Computed values

r2SCAN meta-GGA run on Rb4F3Br in Pmmm, No. 47, keeping the Cs4F3Br lattice finished: mean electron mass = 0.50 electron masses
DFT (PBEsol) run on Ba2CdN2 in I4/mmm, No. 139, +1% strain along the [110] axis, no transverse cell relaxation (remark: doubtful) finished: mean electron mass = 0.82 electron masses
revTPSS run on ZrO2 in Pca21, No. 29, biaxially strained by -1.5% in the (010) plane (remark: doubtful) finished: mean electron mass = 1.82 electron masses
AM05 run on zinc-blende CdSe, biaxially strained by +1.6% in the (110) plane finished: mean electron mass = 0.05 electron masses [experimental value: CdSe (F-43m): electron mass = 0.119 m_e (film, doped, 10.5 nm, 4.2 K, cyclotron resonance)]
DFT-LDA run on C3H6O in P21/c, No. 14, under 1.5 GPa pressure finished: mean electron mass = 2.76 electron masses
DFT-LDA run on BaAgNaSe2 in Cmme, No. 67, keeping the BaAgCuSe2 lattice finished: mean electron mass = 0.15 electron masses
WC run on GaBN2 in P3m1, No. 156, biaxially strained by -2% in the (0001) plane finished: mean electron mass = 0.40 electron masses
rev-vdW-DF2 run on BiGaO3 in P4mm, No. 99 finished: mean electron mass = 0.36 electron masses
HSE06 hybrid DFT run on SrZnSSe in R3m, No. 160 finished: mean electron mass = 0.18 electron masses
GLLB-SC run on NaLi2Rh3S6 in R-3, No. 148, +1.6% axial strain in the [0001] direction finished: mean electron mass = 0.61 electron masses
rVV10 run on fcc Ar finished: mean electron mass = 0.54 electron masses [experimental value: electron mass = 0.45 m_e (solid, from Wannier series of CH3I impurity, impurity exciton spectra)]
TM run on B4PAsSb2 in Pmm2, No. 25 (remark: doubtful: the gap is so narrow that the bands may be inverted) finished: mean electron mass = 0.33 electron masses
HSE06 hybrid DFT run on SrMg2Sb2O8 in R-3, +2.25% biaxial strain in the (0001) plane, other dimensions held finished: mean electron mass = 0.39 electron masses
HSE06+D3 run on CB4Cl6O in R3m, No. 160 (remark: doubtful: two programs disagree under rVV10) finished: mean electron mass = 2.53 electron masses
DFT (PBEsol) run on Al2Ga4SbPAs4 in Cm finished: mean electron mass = 0.06 electron masses
HSE06 hybrid DFT run on Rb4NaInLi2Te4 in I-42m finished: mean electron mass = 0.42 electron masses
r2SCAN meta-GGA run on TlRbLi2Te2 in P4mm, No. 99 finished: mean electron mass = 0.42 electron masses
MVS run on SiO2 in P6322, No. 182 finished: mean electron mass = 0.58 electron masses [experimental value: SiO2 (amorphous): electron mass = 0.5 m_e (film, tunnelling effective mass, thermally grown thin oxide, Fowler-Nordheim tunnelling)]
r2SCAN meta-GGA run on Pb2Hg2SSe3 in P3m1, No. 156 finished: mean electron mass = 0.22 electron masses
HSE06 hybrid DFT run on PbTi2SnO6 in Amm2, -1.5% uniaxial strain along [100] (remark: doubtful) finished: mean electron mass = 1.29 electron masses
SOGGA11 run on ZnSe in R3m, No. 160 finished: mean electron mass = 0.13 electron masses [experimental value: ZnSe (F-43m): electron mass = 0.16 m_e (298 K, density-of-states)]
r²SCAN+D3(BJ)-ATM run on C10H8N2S in P-1 finished: mean electron mass = 2.66 electron masses
DFT (PBEsol) run on Sr3In2O6 in I4/mmm, +1.5% biaxial strain in the (001) plane finished: mean electron mass = 0.28 electron masses
HSE06 hybrid DFT run on ordered MgS0.25Se0.75 in Amm2, No. 38 finished: mean electron mass = 0.23 electron masses